According to the RPA on a reaction (on r2SCAN's orbitals), Mg3TlY4 in R-3m has an exothermicity of H2 uptake (RPA) of 2.26 eV per molecule.
According to r2SCAN meta-GGA, inverse Heusler CoFe2Ge has a mean atomic volume of 12 Å^3/atom.
According to r2SCAN+rVV10, Be4SeTe3 in P-4m2 has a mean atomic volume of 21 Å^3/atom.
At the r2SCAN meta-GGA level, Co2La2O3Te2 in I4/mmm shows a shear modulus G of 40 GPa and a Young's modulus of 104 GPa.
At the optB86b-vdW level, NbTe3 in Cmcm shows an E_form of -0.4 eV atom⁻¹.
According to r2SCAN meta-GGA, Ge3Mn5 in P63/mcm has a crystal density of 7.30 g/cm3, an E_hull (compound itself excluded from the hull) of -32 meV atom⁻¹, an E_coh per atom of 3.67 eV atom⁻¹ and an electronic density of states at the Fermi level N(EF) of 0.41 per eV per atom.
At the diffusion Monte Carlo on cohesion (with LDA's fixed nodes, against r2SCAN) level, BaHBr in P4/nmm shows a cohesive energy correction ΔE_coh from diffusion quantum Monte Carlo of 0.06 eV atom⁻¹.
At the the RPA on a second structure type (on r2SCAN's orbitals) level, InSbSn2 in I-42d shows a random phase approximation (RPA) energy difference, α-NaFeO2-type minus given structure of 22 meV atom⁻¹ and an unsigned energy difference vs. the polymorph isostructural with α-NaFeO2 (RPA) of 22 meV atom⁻¹.
At the r2SCAN+rVV10 level, the LaSiTe3 (10-2) surface in P21/c shows a surface energy γ of 0.5 J/m^2.
At the r2SCAN meta-GGA level, GeO6Rb2Te in Imma shows a mean atomic volume of 14 Å^3/atom.
At the r2SCAN meta-GGA level, Ag4F5Na in I4/m shows a shear modulus G of 14 GPa and a Young's modulus of 40 GPa.
At the r2SCAN meta-GGA level, Al2CHoMn2 in P4/mmm shows a mean atomic volume of 14 Å^3/atom.
According to r2SCAN meta-GGA, the PtSiTi (100) surface in Pnma has a surface energy γ of 2.4 J/m^2.
At the r2SCAN meta-GGA level, the AuCa2Si2 (20-1) surface in C2/m shows a WF of 2.9 eV.
At the r2SCAN meta-GGA level, CuN2NiSr2 in P21/m shows an E_form of -0.6 eV atom⁻¹.
At the r2SCAN meta-GGA level, La3Mg3Ni2 in C2/m shows a magnetic moment of 0.0 μ_B/atom.
According to r2SCAN meta-GGA, B2Fe5Ge in I4/mcm has a magnetic moment of 1.5 μ_B/atom.
At the r2SCAN meta-GGA level, N4ScZr3 in Pm-3m shows a shear modulus G of 170 GPa and a Young's modulus of 418 GPa.
When GeSe (Pnma) is measured, the smallest direct gap is 1.15 eV (single crystal, room-temperature absorption). According to HSE06 hybrid DFT, rocksalt germanium(II) selenide in Fm-3m has a theoretical minimum vertical gap between the valence and conduction bands of 0.15 eV.
At the DFT (PBEsol) level, AsGeNi2Sr in I4mm shows a mean atomic volume of 17 Å^3/atom.
Experimentally, MnWO4 (P2/c) has a bulk modulus of 131 GPa (single crystal, high-pressure single-crystal diffraction of Macavei and Schulz). At the r2SCAN meta-GGA level, huebnerite manganese tungsten oxide shows a bulk modulus of 139 GPa.
At the r2SCAN+U level, SrMn2F6 in Pbcn shows a largest atomic magnetic moment of 4.19 μ_B, a spontaneous magnetization of 0.00 T and an E(lowest non-FM order) − E(FM) of -7 meV per magnetic atom.
According to HSE06 hybrid DFT, NiAs2 (nickel diarsenide) in C2/c has an E_form of -0.3 eV atom⁻¹.
At the SCAN level, MgTiF6 (magnesium fluorotitanate) in R-3 shows a magnetic moment of 0.0 μ_B/atom.
At the r2SCAN meta-GGA level, CoIr3 in I4/mmm shows an E_form of 0.0 eV atom⁻¹.
According to r2SCAN meta-GGA, N6ScTi5 in C2/m has a mean atomic volume of 10 Å^3/atom.
According to diffusion Monte Carlo on cohesion (with LDA's fixed nodes), Ca4O(PO4)2 (TetCP) in P21 has a diffusion Monte Carlo cohesive energy of 5.73 eV atom⁻¹.
According to HSE06 hybrid DFT, CeF7Hf in P21 has a theoretical band gap of 4.8 eV.
At the r2SCAN meta-GGA level, B6Mn23 in Fm-3m (remark: the magnetic order is undecided) shows a largest atomic magnetic moment of 3.58 μ_B, a spontaneous magnetization of 0.24 T and an absolute value of the spin polarization at EF of 35 %.
At the r2SCAN+rVV10 level, KRbS in F-43m shows a shear modulus G of 8 GPa and a Young's modulus of 21 GPa.
According to r2SCAN meta-GGA, NOZr3 in R-3 has a crystal density of 6.99 g/cm3, an E_hull (compound itself excluded from the hull) of 38 meV atom⁻¹, an E_coh per atom of 6.89 eV atom⁻¹ and an electronic density of states at the Fermi level N(EF) of 0.50 per eV per atom.
At the the RPA on the spins' coupling (on r2SCAN+U's orbitals) level, scheelite-type terbium chromate(V) shows an energy of antiparallel relative to parallel spins in the random phase approximation of -8 meV per magnetic atom.